Computed values

Ba2CdAs2 [Cmc21, no. 36] | PBE+D3 (remark: doubtful: it includes the strain energy of another functional's geometry) | formation enthalpy -0.9 eV atom⁻¹
1T-PtSe2 [P-3m1], sheet, 1 layer | r2SCAN | CBM depth below vacuum 4.4 eV
dimanganese boride (Mn2B) [I4/mcm, no. 140] | PET-MAD-S 1.6 (machine-learned potential) | atomic volume 9 Å³/atom; vs experimental value: volume 9.29 Å³/atom (diffraction)
PtSn4 [Ccce, no. 68] | PBE | electronic density of states near the Fermi level (within about 0.4 eV) 0.376 states/eV per atom
SiGe [R-3m] | r2SCAN | a-axis lattice constant 3.928 Å | cell length c 38.43 Å
ThCr2Si2 [I4/mmm, no. 139], neutral H(i) center, 25-atom supercell, elemental reference states | PBEsol | energy of formation 0.1 eV
Mo3TlTe3 (10-10) [P63/m, no. 176], t_film = 8.4 Å | PBEsol | calculated energy gap 0.0 eV
monoclinic hafnium dioxide [P21/c, no. 14], Y(Hf) center, doped with 25% yttrium | HSE06 (remark: doubtful) | cell spin magnetic moment 1 Bohr magnetons | maximum atom-resolved spin moment 0.347 Bohr magnetons
FeCo2Ni [P4/mmm, no. 123] | WC (remark: doubtful: it includes the strain energy of another functional's geometry) | formation enthalpy 0.0 eV atom⁻¹
La3Mg [Pm-3m], (111) surface, 11.6 Å film | optB88-vdW (remark: doubtful: it includes the strain energy of another functional's geometry) | γ_surf 1.0 J m-2
InAlN2 (100) [Pmn21, no. 31], t_film = 8.2 Å | LDA | ionization potential (IP) 5.7 eV
Hf2GeSiO8 [C2/m, no. 12] | PBEsol | directional harmonic mean hole mass ⟨1/mh*⟩⁻¹ 1.738 m₀
BeGeAs2 [R3m, no. 160] | r2SCAN | electronic density of states near the Fermi level (within about 0.4 eV) 0.047 states/eV per atom
RuRh (11-20) [R-3m, no. 166], t_film = 6.7 Å | PBEsol | calculated energy gap 0.0 eV
CdZnO2 (010) [Cm, no. 8], t_film = 5.1 Å | MACE-MPA-0+D3(BJ) (machine-learned potential) | γ_surf 1.0 J m-2
Pt2Si3 [P63/mmc], neutral H interstitial, 30-atom cell, Pt-rich | PBE (remark: doubtful: it includes the strain energy of another functional's geometry) | energy of formation 1.1 eV